DFT results

wurtzite ZnSe, (0001) plane strained biaxially by +3% / vdW-DF-cx (remark: without LO-TO splitting) / highest phonon wavenumber at q = 0 (without LO–TO splitting) 216 cm-1 [expt.: unstrained ZnSe (zinc blende, F-43m): highest zone-centre phonon 205 cm⁻¹ (powder, 300 K, Raman scattering)]
YCoGa$_5$ (#123) / PBE / formation energy -0.5 eV atom⁻¹
Co$_4$Hf$_4$Ge$_7$ (#139), (001) plane strained biaxially by +0.5% / PBE / a 13.27 Å / c lattice constant 5.195 Å / ρ 10.59 g/cm3 / ⟨d$_{NN}$⟩ 2.542 Å / shortest Ge–neighbor distance in the first coordination shell 2.439 Å / maximum distance from Ge to its first-shell neighbors 3.142 Å
AsAl$_2$BN$_4$ (#8) / HSE06@PBE / computed band gap 1.6 eV